Calculated properties

Y6CrO12 (R-3, No. 148) | DFT-r2SCAN | calculated Eg: 0.95 eV
CaMg2Be2Mo2N6 (P-3m1) | DFT-HSE06 | calculated Eg: 1.00 eV
Ba2Cu2O3 (C2/m, No. 12) | DFT-HSE06 | calculated Eg: 3.53 eV
LaBiOS2 (C2/m, No. 12) | r2SCAN+D4 | calculated Eg: 1.10 eV; vs measured: LaBiOS2 (P4/nmm): optical gap = 1.0 eV (from a Tauc plot that assumes a direct transition, at an unstated temperature, by diffuse reflectance, on a powder)
Sr8Ca8Y7Ru8AsO48 (P1, No. 1) | DFT-r2SCAN | calculated Eg: 0.81 eV
CaLaCuGaO5 (Cm, No. 8) | DFT-HSE06 | calculated Eg: 3.12 eV
Rb2Ni9In11 (R-3m, No. 166) | DFT-r2SCAN | calculated Eg: 0.00 eV
ordered In0.5Al1.5O3 (R3, No. 146) | DD-RSH-CAM with spin-orbit coupling | calculated Eg: 7.17 eV
Gd2Bi4O9 (I4/m, No. 87) | DFT-r2SCAN | calculated Eg: 2.32 eV
Ac2MgHfTe6 (P21/c) | DD-RSH-CAM with spin-orbit coupling | calculated Eg: 1.16 eV
NaAcMg4Zn12N12 (P312, No. 149) | r2SCANh | calculated Eg: 1.36 eV
LiLa7Ta7IO32 (P1, No. 1) | r2SCANh | calculated Eg: 4.31 eV